According to MACE-MPA-0 (machine-learned potential), intermetallic AuAg2 (I4/mmm) has a volume per atom of 18.2 Å3/atom.
At the DFT-LDA level, rubidium chromium oxide (Rb2Cr2O7) (C2/c) (ε_[010] = -3%, uniaxial) shows a volume per atom of 15.7 Å3/atom. In the lab, unstrained Rb2Cr2O7 (C2/c) shows a volume of 17.69 Å³/atom (diffraction).